Calculated properties

r2SCAN predicts that TaNb2VO10 (Amm2, #38) (remark: doubtful) has a mean electron effective mass of 1.25 m_e.
PBE predicts that AuScSe2 (I4_1/amd, #141) has a density of states within about 0.2 eV of the Fermi level of 0.261 states/eV per atom.
PBEsol predicts that CuGaCl4 (Cmmm, #65) (pressure: 8 GPa) has a mean electron effective mass of 0.32 m_e.
HSE06 gives Al4PAs2Sb (P3m1, #156) a calculated band gap of 1.26 eV.
PBEsol predicts that TiCo2Ni (P4/mmm) (+0.8% biaxial strain in the (100) plane) has a density of states within about 0.2 eV of the Fermi level of 0.917 states/eV per atom, a mean Fermi velocity of 2.417 10⁵ m/s, a spin polarisation near the Fermi level of -56.41 %, a largest spin moment on one atom of 0.917 μB, an energy relative to the unstrained cell of 0.990 meV/atom and a mean in-plane stress, positive in tension of 2.108 GPa.
PBE predicts that Sc8AlInN10 (R-3m) (at 12 GPa) has a change in volume of -5.258 %.
SevenNet-0 (machine-learned potential) predicts that Cd3Mg3S5Se (Pmm2, #25) has a bulk modulus of 69 GPa.
r2SCAN predicts that Se (C2/m, #12) (pressure: 3 GPa) has a longest distance from Se to its first shell of neighbours of 3.050 Å and a change in volume of -4.743 %.
PBEsol predicts that BePbSSe (P3m1, #156) has a formation energy of -0.49 eV/atom.
TASK predicts that MgGeO3 ilmenite (pressure: 2.5 GPa) has a hole mass (harmonic mean over directions) of 2.175 m_e.
LDA gives Li2AuGa (F-43m) (at 5 GPa) a density of states within about 0.2 eV of the Fermi level of 0.284 states/eV per atom and a mean Fermi velocity of 10.63 10⁵ m/s.
PBE gives TaNb3P4 (P1, #1) (ordered, space group P1, 50% unlike pairs) a density of 7.596 g/cm³, a mean distance to the nearest neighbour of 2.537 Å, a lattice constant a of 6.183 Å, a lattice constant b of 6.682 Å and a lattice constant c of 7.471 Å.
PBEsol predicts that Mo2GeC (P-4m2, #115) has a volume of 15.6 Å³/atom.
PBEsol gives Co2HfSi2 (I4/mmm, #139) (+2.4% strain along the [001] axis, no transverse cell relaxation) a density of states within about 0.2 eV of the Fermi level of 0.485 states/eV per atom, an energy relative to the unstrained cell of 7.822 meV/atom and a uniaxial stress, positive in tension of 8.106 GPa.
PBE0 gives B1 SrSe ((001)-plane biaxial strain: +1%) a calculated band gap of 4.17 eV. In experiments on unstrained SrSe (Fm-3m), the band gap is 3.81 eV (single crystal, optical spectra).
GFN1-xTB (tight binding) gives CuBr (Pa-3, #205) (remark: without LO-TO splitting) a highest zone-center phonon frequency of 182 cm-1. In experiments on CuBr (F-43m), the highest zone-centre phonon is 138 cm⁻¹ (single crystal, 80 K, Raman).